LDA run on CaAuMgSi2 in I-4m2 finished: volume per atom = 18.5 Å³/atom
mBJ run on PbSnO3 in R-3 finished: calculated minimum direct band gap = 4.501 eV; vs experiment: PbSnO3 (Fd-3m): band gap 2.8 eV (powder, UV-vis diffuse reflectance)
MACE-MPA-0 (machine-learned potential) run on Y2InSbO7 in Ama2 finished: minimum optical phonon frequency ω_min at the Γ point (imaginary modes negative) = 85.19 cm-1
SevenNet-0 (machine-learned potential) run on PbTi2SnO6 in Amm2, +1.2% biaxial strain parallel to (001) finished: volume per atom = 14.2 Å³/atom
GGA-PBEsol run on CsCu2BiCl6 in R-3, pressurized to 1 GPa finished: volume per atom = 30.6 Å³/atom
LDA run on ZrBiSe in C2/m finished: volume per atom = 23.6 Å³/atom
GGA-PBEsol run on Ga3Al2As4Sb in Cm finished: E_form = -0.30 eV/atom
GGA-PBEsol run on MgCd2Te3 in Cmc2_1, uniaxial strain ∥ [001]: -2.25% (remark: doubtful) finished: mean high-frequency relative permittivity = 7.297, mean long-wavelength refractive index = 2.701
LDA run on LiScTe2 in R-3m (remark: without LO-TO splitting) finished: ω_max(Γ) = 269 cm-1
r2SCAN+SOC run on CaAgZn2 in R-3m finished: E_form = -0.19 eV/atom
r²SCAN run on CaGa2As2O7 in R32 finished: electron effective mass = 1.52 m0
GW (G₀W₀@PBE) run on rock salt CsF in Fm-3m, +1.6% uniaxial deformation along [001], cell otherwise fixed finished: calculated E_gap = 8.15 eV; vs experiment: unstrained CsF (Fm-3m): band gap 10.0 eV
r²SCAN run on PtNiCuAl3 in P3m1, +2.4% uniaxial deformation along [1-100], cell otherwise fixed finished: resistivity ρ at 300 K = 10.4 micro-ohm cm
GGA-PBEsol run on RhGa2 in I4/mcm finished: polycrystalline shear modulus in the Voigt-Reuss-Hill approximation = 44.46 GPa, VRH Young's modulus = 118.9 GPa, elastic stiffness coefficient c11 = 155.2 GPa, elastic stiffness coefficient c12 = 124.9 GPa, elastic stiffness coefficient c13 = 74.64 GPa, elastic stiffness coefficient c33 = 235.6 GPa
rVV10 run on PN2F5 in P1, pressurized to 1.5 GPa (remark: doubtful) finished: volume per atom = 14.0 Å³/atom
GGA-PBEsol run on Hf2Nb2C3N in Pmmm finished: Θ_D (elastic) = 621.8 K